Computed values

Within r²SCAN, WTi2Si2C5 [R3m] is found to have an a of 3.178 Å and a lattice constant c of 40.97 Å.

The (001) surface of PtPd3Ag2 [P2_1/m] (8.4 Å thick) was studied in PBEsol, where its surface energy equals 1.61 J/m2.

The (100) surface of PtGeS [Pca2_1] (8.8 Å thick) was studied in N12-SX, where its calculated bandgap equals 0.52 eV.

V(Fr)[0] (next to 1 Au and 5 Cl) in Fr4AuCl3 [Cmmm] (32-atom simulation cell) was studied in r²SCAN, where its net magnetic moment of the simulation cell (spin only) equals 1 μB and its largest atomic spin magnetic moment equals 0.269 μB.

V(Y)[0] in Mg3YZn3 [P6_3/m] (28-atom simulation cell) was studied in PBEsol, where its N(E) within ~0.4 eV of EF equals 0.459 states/eV per atom.

Within PBEsol, Si(Al) (site 1 of 3) in Mg5Al9 [R-3m] (1 in every 36 substituted) is found to have a N(E) within ~0.4 eV of EF of 0.416 states/eV per atom.

A (11-20) surface slab of TiAgIn (approx. thickness 9 Å, Mg instead of the outermost Ag) was studied in HSE12s, where its N(E) within ~0.2 eV of EF equals 0.252 states/eV per atom, its spin polarization near the Fermi level equals -29.33 % and its largest atomic spin magnetic moment equals 1.574 μB.

KBOC [R3m] was studied in HSE06+SOC, where its calculated largest spacing between adjacent energy levels near the Fermi level equals 6.920 eV and its calculated highest occupied to lowest unoccupied eigenvalue gap equals 6.920 eV.

Within r²SCAN+rVV10, a 2D sheet of CoTeS [P3m1] (4-layer) is found to have a cleavage energy Ecl of 0.63 J/m2.

Within r²SCAN, the (10-10) surface of LaMn3Ge2 [P6_3/mmc] (10.5 Å thick) (remark: doubtful: the cell isn't fully relaxed) is found to have a magnetic moment per atom of 1.90 Bohr magnetons per atom.

Within LDA, a 2D sheet of ZrTi2Sn2Se10 [C2/m] (2-layer) is found to have an electron affinity of 5.66 eV.

Within BEEF-vdW, Pd(Ni)[0] in Pt4Pd3Ni [C2/m] (32-atom simulation cell) is found to have a N(E) within ~0.4 eV of EF of 1.519 states/eV per atom, a spin polarization near the Fermi level of -17.65 %, a net magnetic moment of the simulation cell (spin only) of 7.849 μB and a largest atomic spin magnetic moment of 0.861 μB.

Within PBEsol, Hf5Ga3 [P6_3/mcm] is found to have a N(E) within ~0.4 eV of EF of 0.762 states/eV per atom.

Al2B3As3Sb2 [Imm2] was studied in r²SCAN+D3(BJ), where its N(E) within ~0.2 eV of EF equals 0.052 states/eV per atom.

V(Tl)[0] (14-fold site) in Tl3FeCl5 [Fmmm] (supercell size: 36 atoms, reference: pure elements) was studied in PBEsol, where its formation energy E_f equals 0.60 eV.

Within HSE06, a neutral Sc vacancy (6-fold site) in Sc4C2F [R-3m] (28-atom cell, from the pure elements) (remark: doubtful: it includes the strain energy of another functional's geometry) is found to have a formation energy E_f of 2.53 eV.

HfNb4MoN6 [R3] was studied in PET-OMat-S (machine-learned potential), where its bulk modulus K equals 318 GPa.

Within v2-sregTM, the (110) surface of PdNi2Al3 [P4/mmm] (10.3 Å thick) is found to have a N(E) within ~0.2 eV of EF of 0.449 states/eV per atom.

Within HSE12s, the (101) surface of Sc6C2Bi3 [I4/mmm] (13.0 Å film) is found to have a WF of 3.07 eV.

The (100) surface of CsGaH4 [Pnma] (9.9 Å thick) was studied in r²SCAN+rVV10+SOC (remark: doubtful: it includes the strain energy of another functional's geometry), where its surface energy equals 0.21 J/m2.

Hf(Ti) (site 1 of 2) in TiGeO4 [Pmmm] (1 in every 8 substituted) was studied in PET-OMat-S (machine-learned potential), where its substitution energy E_sub equals -1.06 eV.

ordered Ga0.25Al0.75N [I-42m] was studied in PBEsol, where its calculated largest spacing between adjacent energy levels near the Fermi level equals 3.279 eV and its calculated highest occupied to lowest unoccupied eigenvalue gap equals 3.279 eV. When Ga0.25Al0.75N (alloy, wurtzite, P63mc) is measured, the band gap is 5.25 eV (film, 300 K, deep-UV photoluminescence).

Within PBEsol+D3(BJ), a neutral P vacancy (7-fold site) in MgAuP [P3m1] (24-atom cell, from the pure elements) (remark: doubtful: it includes the strain energy of another functional's geometry) is found to have a formation energy E_f of 2.01 eV.

Mg(Mn) in Mn4Ir7Ge6 [Im-3m] (1 in every 8 substituted) was studied in HSE06 (remark: not the ground state), where its N(E) within ~0.4 eV of EF equals 0.276 states/eV per atom, its spin polarization near the Fermi level equals 48.71 %, its net magnetic moment of the simulation cell (spin only) equals 33.24 μB and its largest atomic spin magnetic moment equals 4.446 μB.